{"formula": "HfTi3O8", "sg": "P2/m", "case": "Ta substituting for Ti (site 1 of 2), 1 in 6", "xc": "r2SCAN", "remark": "doubtful", "net spin magnetization integrated over the cell [μ_B]": 0.999}
{"formula": "cubic PdS2", "xc": "WC", "calculated E_gap [eV]": 0.00, "measured": "PdS2 (Pbca): band gap 0.7 eV"}
{"formula": "GeSiO4", "sg": "C2221", "case": "N substituting for O (site 2 of 2), 12.5% N", "xc": "PBE", "unit-cell parameter a [Å]": 7.258, "unit-cell parameter b [Å]": 7.279, "unit-cell parameter c [Å]": 7.063, "average bond length at the dopant site (2 nearest neighbors) [Å]": 1.783, "volumetric strain based on volume per atom [%]": 1.604}
{"formula": "Ga2Al2BiAs3", "sg": "Fmm2", "xc": "r2SCAN", "remark": "doubtful: it includes the strain energy of another functional's geometry", "mixing energy relative to GaAlBi2 and GaAlAs2 in the P-4m2 structure [meV per atom]": 38.74}
{"formula": "L12-ordered Fe3Pt", "case": "(111) face, 4.3 Å film", "xc": "PBE", "specific surface energy [J/m²]": 1.90}
{"formula": "ordered Zr0.25Ti0.75Si", "sg": "Pm", "case": "neutral Ti-on-Zr antisite defect (Ti_{Zr}), 32-atom cell, from the pure elements", "xc": "PBE", "defect formation energy [eV]": 0.28}
{"formula": "Ga4PN3", "sg": "P-43m", "xc": "PET-MAD-S 1.6 (machine-learned potential)", "mean atomic volume [Å³/atom]": 13.4}
{"formula": "HfZr2Se5Te", "sg": "Cm", "xc": "PBE", "remark": "doubtful: the average over energy may be far from the value at the Fermi level itself, and can even change the other way", "DOS within ~0.2 eV of EF [states/eV per atom]": 0.133}
{"formula": "AuAg", "sg": "R-3m", "case": "(10-10) surface, 5.1 Å film", "xc": "PBE", "specific surface energy [J/m²]": 0.79}
{"formula": "KLaIrO4", "sg": "I4mm", "case": "N substituting for O (next to 1 Ir), 5% N", "xc": "PBEsol", "unit-cell parameter a [Å]": 3.906, "unit-cell parameter c [Å]": 12.53, "mean nearest-neighbor distance dNN of the dopant site [Å]": 1.946, "volumetric strain based on volume per atom [%]": 0.123}
{"formula": "InScO3", "sg": "R32", "case": "neutral O vacancy (V_{O}) (site 1 of 2), 40-atom cell, from the pure elements", "xc": "r2SCAN", "remark": "doubtful: it includes the strain energy of another functional's geometry", "defect formation energy [eV]": 4.58}
{"formula": "Ga2NP", "sg": "R3m", "case": "S replacing N (S_{N}), 1 in 7", "xc": "PBEsol", "DOS within ~0.4 eV of EF [states/eV per atom]": 0.102}
{"formula": "Nb2SC", "sg": "Imm2", "case": "(010) face, 6.4 Å film", "xc": "PBE", "DOS within ~0.2 eV of EF [states/eV per atom]": 0.392}
{"formula": "ScGaAlN3", "sg": "I4mm", "case": "Zn substituting for Al, under -2% of biaxial strain in the (001) plane, 1 in 5", "xc": "PBE", "remark": "doubtful: it includes the strain energy of another functional's geometry", "substitution energy E_sub [eV]": 3.61}
{"formula": "GeO2", "sg": "C2221", "case": "(110) face, 4.4 Å film", "xc": "PBE", "E_vac − E_CBM [eV]": 4.64}
{"formula": "galena (PbS)", "case": "(001) face, 15.0 Å film", "xc": "LDA", "E_vac − E_CBM [eV]": 3.97, "measured": "PbS (Fm-3m): electron affinity 4.6 eV (300 K)"}
{"formula": "RuIr", "sg": "P-6m2", "case": "(11-20) surface, 9.6 Å film", "xc": "LDA", "remark": "doubtful: it includes the strain energy of another functional's geometry", "specific surface energy [J/m²]": 3.87}
{"formula": "Co2B", "sg": "I4/mcm", "case": "(101) face, 7.9 Å film", "xc": "PBEsol", "specific surface energy [J/m²]": 3.14}
{"formula": "Be2CdZnTe4", "sg": "Cm", "xc": "r2SCAN", "remark": "doubtful", "effective mass of electrons [m_e]": 0.21}
{"formula": "WMoVS6", "sg": "Cm", "case": "freestanding sheet, 1 layer", "xc": "vdW-DF-cx", "energy of cleavage [J/m²]": 0.53}
{"formula": "tetragonal CsO2", "case": "(100) face, 6.7 Å film", "xc": "PBE", "average distance from each atom to its closest neighbor [Å]": 1.896, "film thickness t from the outermost nuclear positions [Å]": 4.346, "min. internuclear distance [Å]": 1.316}
{"formula": "Fe2SbAsS2", "sg": "P-1", "case": "(010) face, 16.1 Å film", "xc": "WC", "remark": "doubtful: it includes the strain energy of another functional's geometry", "specific surface energy [J/m²]": 1.39}
{"formula": "ordered ZnS0.8Te0.2", "sg": "I-4m2", "case": "(100) face, 7.9 Å film", "xc": "PBE", "average distance from each atom to its closest neighbor [Å]": 2.340, "film thickness t from the outermost nuclear positions [Å]": 6.803, "min. internuclear distance [Å]": 2.290}
{"formula": "YCuAs2", "sg": "P4/nmm", "case": "(100) face, 3.9 Å film", "xc": "PBE", "work function Φ [eV]": 4.23}
{"formula": "Ba2MgInSiGe", "sg": "Cm", "xc": "revPBE+D3(BJ)", "remark": "doubtful: it includes the strain energy of another functional's geometry", "mixing energy relative to Ba2MgInGe2 and Ba2MgInSi2 in the Pmm2 structure [meV per atom]": 0.267}
{"formula": "Sr2NCl", "sg": "R-3m", "case": "Cu replacing Sr (Cu_{Sr}), 1 in 14", "xc": "PBE", "unit-cell parameter a [Å]": 3.850, "unit-cell parameter c [Å]": 21.53, "average bond length at the dopant site (3 nearest neighbors) [Å]": 2.110, "volumetric strain based on volume per atom [%]": -2.259}
{"formula": "epsilon-Ti2N", "sg": "P42/mnm", "xc": "PET-MAD-S 1.6 (machine-learned potential)", "mean atomic volume [Å³/atom]": 12.3, "measured": "volume 12.37 Å³/atom (diffraction)"}
{"formula": "ordered NiGe0.5Si0.5", "sg": "P21/m", "case": "(010) face, 5.1 Å film", "xc": "SevenNet-0 (machine-learned potential)", "specific surface energy [J/m²]": 1.28}
{"formula": "ε-Fe", "case": "(11-20) face, 3.6 Å film", "xc": "PBEsol", "remark": "doubtful", "DOS within ~0.2 eV of EF [states/eV per atom]": 2.046}
{"formula": "CoAl", "sg": "R-3m", "case": "neutral Co vacancy (V_{Co}), 32-atom cell, Al-rich", "xc": "PBEsol", "defect formation energy [eV]": 0.99}
{"formula": "Cs2H2SeSO8", "sg": "Pc", "xc": "PBE", "mean atomic volume [Å³/atom]": 18.8}
{"formula": "CaAgGaSb2", "sg": "P3m1", "xc": "PBEsol", "DOS within ~0.4 eV of EF [states/eV per atom]": 0.298}